Calculated properties

HSE gives CrV2CN2 (Fmmm) (+1% biaxial strain in the (001) plane, other dimensions held) a magnetic moment of 0.2 μB per atom.

HSE predicts that SiGe (R3m) has an energy relative to the P4322 order of 1.234 meV/atom.

As measured, P (Cmce) has a volume of 19.03 Å³/atom (293 K, diffraction). rev-vdW-DF2 predicts that A7 P (R-3m) has a volume of 16 Å³ per atom.

DFT-LDA predicts that C20H8S2 (#14) (3 GPa) has an electron effective mass of 3.16 electron masses.

mBEEF gives tungsten tantalum selenide (W2TaSe6) (#8) a calculated band gap of 0.0 eV.

HSE gives Sc4AsSe3 (I4/mmm) a volume of 20 Å³ per atom.

MACE-MPA-0 (machine-learned potential) gives B5N3As2 (#8) (-1% (001) biaxial strain) (remark: doubtful: it relaxed to a cell whose proportions differ from the given one's by over 8%) a volume of 9 Å³ per atom.

MACE-MPA-0 (machine-learned potential) predicts that SrAg2GeS2Se2 (#1) (-1% (010) biaxial strain) has an energy relative to the unstrained cell of 0.824 meV/atom and a mean in-plane stress, positive in tension of -0.535 GPa.